First-principles data

DFT-PBEsol run on AgAu₅ (P4/mmm, No. 123), neutral v_Ag center, 24-atom cell, Ag-rich finished: defect formation energy = 0.99 eV
DFT-r2SCAN run on Y₃PO₃ (P-1, No. 2), neutral v_P center, 28-atom cell finished: net spin moment of the cell = 1 μB, largest spin moment on one atom = 0.055 μB
DFT-PBEsol run on Ni₄CoSc₅ (P4/mmm, No. 123) finished: elastic constant C13 = 84.19 GPa, elastic constant C33 = 192.0 GPa, elastic constant C44 = 54.72 GPa, largest spin moment on one atom = 0.459 μB, Poisson's ratio (Hill average) = 0.301, longitudinal speed of sound in a polycrystal = 5.838 km/s
DFT-r2SCAN run on Si (C2/m), (110) surface, 10.8 Å film, hydrogen-capped finished: ionization energy = 5.48 eV
PBE0 run on BaRh4SO7 (R-3m), far pair finished: theoretical widest gap near the Fermi level = 1.986 eV, theoretical gap between filled and empty levels = 1.096 eV
OFR2 run on In₂Pt₁₈TiHf₃ (I4mm, No. 107) (remark: doubtful: it includes the strain energy of another functional's geometry) finished: energy of mixing from Ti2Pt9In and Hf2Pt9In in the P4/mmm structure = 2.705 meV/atom
HLE16 run on CuAsF₅ (C2/c, No. 15) (remark: not the ground state) finished: net moment = 0.00 μB/atom
DFT (LDA) run on PdPt₂B (Cmcm, No. 63), (100) surface plane, 5.1 Å film finished: work function = 5.23 eV
DFT (LDA) run on alpha-ZrSi (Pnma) finished: density of states within about 0.2 eV of the Fermi level = 0.270 states/eV per atom
PET-MAD-S 1.6 (machine-learned potential) run on SnAuSr (Cmcm, No. 63) (remark: doubtful: it relaxed to a cell whose proportions differ from the given one's by over 8%) finished: volume = 28.5 Å³/atom; vs observed: SnAuSr (Pnma): volume = 25.91 Å³/atom (diffraction)
mBEEF run on SnPbLa₂O₆ (R3, No. 146), neutral v_Pb center, 40-atom cell finished: theoretical widest gap near the Fermi level = 1.682 eV, theoretical gap between filled and empty levels = 1.197 eV
HISS run on Hf6InN (R-3) finished: density of states within about 0.2 eV of the Fermi level = 0.541 states/eV per atom
r2SCAN+SOC run on RhSrBaGe (R3m, No. 160), Hf_Sr center, 1 in 7 (remark: doubtful: it includes the strain energy of another functional's geometry) finished: substitution energy = 0.72 eV
DFT (LDA) run on Al2B3P4As (R3m), (11-20) surface, 6.9 Å film finished: ionization energy = 5.58 eV
r2SCAN+D3(BJ)-ATM run on BaLi₂GeO₄ (I-42m, No. 121), (100) surface plane, 13.4 Å film finished: electron affinity = 2.47 eV
DFT-r2SCAN run on In2Bi2S2SeTe3 (Imm2) (remark: doubtful: the cell and its end members may not have kept one structure) finished: energy of mixing from In4S2SeTe3 and Bi4S2SeTe3 in the Imm2 structure = 15.62 meV/atom
DFT-r2SCAN run on AuRb₂Br₄ (P4/mmm, No. 123) finished: energy of formation = -1.35 eV/atom
DFT-PBEsol run on CaO₂ (Immm, No. 71), (001) surface plane, 13.7 Å film finished: electron affinity = 2.08 eV
mBEEF run on ScHfZr2N (P2/m), Ti substituting for Zr, 1 in 12 (remark: doubtful: it includes the strain energy of another functional's geometry) finished: substitution energy = 0.28 eV
DFT-PBEsol run on Cd5HgO6 (C2/m), (010) surface, 15.0 Å film finished: density of states within about 0.2 eV of the Fermi level = 0.165 states/eV per atom
TPSS run on Sn₂Al₃PdMg₃ (P-62m, No. 189) finished: density of states within about 0.4 eV of the Fermi level = 0.281 states/eV per atom
B3LYP run on Ga₅InAs₃Sb₃ (Pmm2, No. 25) finished: theoretical widest gap near the Fermi level = 0.632 eV, theoretical gap between filled and empty levels = 0.632 eV
DFT-r2SCAN run on Al₂LaBaGe₂ (P-3m1, No. 164), neutral Al_Ge center, 54-atom cell (remark: doubtful: the cells may differ in a second way, such as a distortion that only some of them made, so their differences needn't come from the stated change) finished: largest shift of a host atom = 0.172 Å
DFT-PBEsol run on AlPd₅Mg₂ (Pbam, No. 55), (100) surface plane, 8.1 Å film finished: density of states within about 0.2 eV of the Fermi level = 0.372 states/eV per atom
DFT-PBEsol run on CoMgB (P4/nmm, No. 129) finished: volume = 11.4 Å³/atom
vdW-DF3-opt1 run on In₂Sc₆O (Fm-3m, No. 225) finished: density of states within about 0.4 eV of the Fermi level = 1.054 states/eV per atom
MVS run on NpAs₂ (P4/nmm, No. 129), neutral v_Np center, 24-atom cell (remark: doubtful) finished: net spin moment of the cell = 19.21 μB
PET-OMat-S (machine-learned potential) run on Ag₅Sc₄Mg (P4/mmm, No. 123) finished: volume = 20.0 Å³/atom
PET-OMat-S (machine-learned potential) run on Co₆HfSi₆ (P6/mmm, No. 191) finished: shear modulus (Hill average) = 123.3 GPa, Young's modulus (Hill average) = 308.3 GPa, elastic constant C11 = 353.3 GPa, elastic constant C12 = 106.5 GPa, elastic constant C13 = 114.8 GPa, elastic constant C33 = 495.5 GPa
DFT-r2SCAN run on Ag2Cu3, (101) film, about 8 Å thick, with In for the outermost Ag finished: work function = 4.17 eV
PET-OMat-S+D3(BJ) (machine-learned potential) run on TiAgCuMgS₄ (I-4, No. 82) finished: shear modulus (Hill average) = 13.69 GPa, Young's modulus (Hill average) = 38.63 GPa, elastic constant C11 = 86.15 GPa, elastic constant C12 = 65.05 GPa, elastic constant C13 = 66.83 GPa, elastic constant C33 = 82.12 GPa
DFT-r2SCAN run on MnZnSnSe4 (Imma), Cu substituting for Zn, 1 in 4 finished: density of states within about 0.4 eV of the Fermi level = 0.236 states/eV per atom, spin polarisation near the Fermi level = 61.84 %, net spin moment of the cell = 18.41 μB, largest spin moment on one atom = 4.375 μB